{"formula": "Nb₅AlSn₂", "sg": "I4/mcm, No. 140", "case": "(101) surface, t_film = 4.6 Å", "xc": "HISS", "remark": "doubtful: it includes the strain energy of another functional's geometry", "surface energy [J/m²]": 1.97}
{"formula": "1T-PtS₂", "sg": "P3̄m1, No. 164", "case": "Ca(Pt) defect, 1 out of 9", "xc": "r²SCAN+rVV10", "remark": "doubtful: the k-mesh, or the interpolation on it, may be too coarse", "change in volume per atom [%]": 3.012}
{"formula": "La4PS3", "sg": "I4/mmm", "xc": "vdW-DF3-opt1", "volume [Å³ per atom]": 25.3}
{"formula": "Sc₆MnZnN₂", "sg": "R32, No. 155", "xc": "MACE-MPA-0 (machine-learned potential)", "bulk modulus [GPa]": 99}
{"formula": "Ti₆Ga₂O", "sg": "Fm3̄m, No. 225", "case": "(111) surface, t_film = 13.9 Å", "xc": "GGA-PBEsol", "surface energy [J/m²]": 2.42}
{"formula": "antiperovskite La3InN", "sg": "Pm-3m", "case": "C substituting for N, 25% C", "xc": "r²SCAN", "lattice constant a [Å]": 5.164, "mean distance from the doped site to its 6 nearest neighbours [Å]": 2.590, "change in volume per atom [%]": 1.528}
{"formula": "Ga2AlPAs2", "sg": "Imm2", "case": "(010) surface, 5.9 Å film", "xc": "r²SCAN", "ionization energy [eV]": 5.67}
{"formula": "Rh₂ZnIn₂", "sg": "P4/mbm, No. 127", "xc": "GGA-PBEsol", "volume [Å³ per atom]": 16.9}
{"formula": "MgLaPt₄Al₂", "sg": "R3̄m, No. 166", "case": "neutral Ptᵢ defect, supercell of 32 atoms", "xc": "HSE", "density of states within about 0.4 eV of the Fermi level [states/eV per atom]": 0.318}
{"formula": "Ag₂CdSiS₃Te", "sg": "Cm, No. 8", "case": "P(Te) defect, 1 out of 4", "xc": "r²SCAN", "calculated widest gap near the Fermi level [eV]": 0.985, "calculated gap between filled and empty levels [eV]": 0.000}
{"formula": "Mg₂VI₆", "sg": "C2/m, No. 12", "case": "freestanding sheet, layer count 2", "xc": "EV93", "magnetic moment [μB per atom]": 0.33}
{"formula": "ZrTi₂O₆", "sg": "C2, No. 5", "case": "neutral Zr(Ti) defect, supercell of 36 atoms", "xc": "HSE", "calculated widest gap near the Fermi level [eV]": 5.582, "calculated gap between filled and empty levels [eV]": 5.582}
{"formula": "RhCo₂", "sg": "P4/nmm, No. 129", "case": "(100) surface, t_film = 3.9 Å", "xc": "AM05", "magnetic moment [μB per atom]": 1.30}
{"formula": "MgCuIn4", "sg": "I4/mcm", "case": "neutral Cu-on-In antisite, 24-atom cell", "xc": "r²SCAN+SOC", "density of states within about 0.4 eV of the Fermi level [states/eV per atom]": 0.331}
{"formula": "LiCuIn₂S₄", "sg": "I4̄, No. 82", "xc": "HSE", "calculated widest gap near the Fermi level [eV]": 2.009, "calculated gap between filled and empty levels [eV]": 2.009}
{"formula": "Cu₁₀Sn₃", "sg": "P6₃/m, No. 176", "case": "Pb(Sn) defect, 1 out of 6", "xc": "PET-MAD-S 1.6 (machine-learned potential)", "substitution energy [eV]": 0.68}
{"formula": "monoclinic Sr₂ScSbO₆", "case": "(010) surface, t_film = 5.7 Å", "xc": "GGA-PBEsol", "ionization energy [eV]": 5.03}
{"formula": "Bi2CuO4", "sg": "P4/ncc", "xc": "HISS", "remark": "not the ground state", "calculated widest gap near the Fermi level [eV]": 3.269, "calculated gap between filled and empty levels [eV]": 3.269, "largest spin moment on one atom [μB]": 0.741, "lab value": "band gap 1.72 eV (JCPDS 84-1969 phase, powder, UV-vis diffuse reflectance), ordered moment 0.85 μB (for Cu, by neutron diffraction)"}
{"formula": "Cd2Hg2SeTe3", "sg": "Pm", "xc": "r²SCAN+D4", "remark": "doubtful: it includes the strain energy of another functional's geometry", "formation energy [eV per atom]": -0.37}
{"formula": "Ta₃WMo₈", "sg": "P1, No. 1", "case": "vanadium at the Mo position (site 1 of 8), 1 out of 16", "xc": "r²SCAN", "density of states within about 0.4 eV of the Fermi level [states/eV per atom]": 0.474}
{"formula": "H₃Fe₂O₃Cl", "sg": "R3̄m, No. 166", "case": "Cu(Fe) defect (4-fold site), 1 out of 8", "xc": "HSE", "remark": "doubtful", "calculated widest gap near the Fermi level [eV]": 2.116}
{"formula": "Mn₂ZnC", "sg": "R3̄m, No. 166", "case": "(112̄0) surface, t_film = 5.6 Å", "xc": "r²SCAN", "remark": "doubtful", "work function [eV]": 4.09}
{"formula": "Hf3RhCoCuAl3", "sg": "P-6", "case": "neutral Hf vacancy, 27-atom cell", "xc": "MS-PBEl", "density of states within about 0.4 eV of the Fermi level [states/eV per atom]": 0.520}
{"formula": "AlHfNbO₆", "sg": "P4₂nm, No. 102", "case": "(100) surface, t_film = 7.0 Å", "xc": "HSE", "surface energy [J/m²]": 1.20}
{"formula": "WNi4", "sg": "I4/m", "xc": "LAK", "density of states within about 0.4 eV of the Fermi level [states/eV per atom]": 0.958}
{"formula": "K₂YSbS₄", "sg": "P2/m, No. 10", "case": "neutral Y(K) defect (site 1 of 2), supercell of 32 atoms", "xc": "HSE", "calculated gap between filled and empty levels [eV]": 0.000}
{"formula": "CrRu₂Co", "sg": "P4/mmm, No. 123", "case": "neutral Bᵢ defect, supercell of 32 atoms", "xc": "GGA-PBEsol", "density of states within about 0.4 eV of the Fermi level [states/eV per atom]": 1.056, "largest spin moment on one atom [μB]": 0.000}
{"formula": "Na2CrO4", "sg": "I-42m", "case": "(100) surface, 8.3 Å film", "xc": "HSE12s", "electron affinity [eV]": 3.73}
{"formula": "PtIn5", "sg": "P21/m", "case": "(100) surface, 12.5 Å film", "xc": "PET-OMat-S (machine-learned potential)", "surface energy [J/m²]": 0.44}
{"formula": "Co₃PdNi", "sg": "R3m, No. 160", "case": "(112̄0) surface, t_film = 7.6 Å", "xc": "r²SCAN", "magnetic moment [μB per atom]": 1.33}
{"formula": "Mg2Cd3ZnSe6", "sg": "Cm", "case": "neutral Mg vacancy (site 2 of 2), 36-atom cell, from the pure elements", "xc": "PET-OMat-S (machine-learned potential)", "formation energy [eV]": 4.32}
{"formula": "BAl₂InSb₂As₂", "sg": "P2, No. 3", "xc": "PET-OMat-S (machine-learned potential)", "volume [Å³ per atom]": 25.2}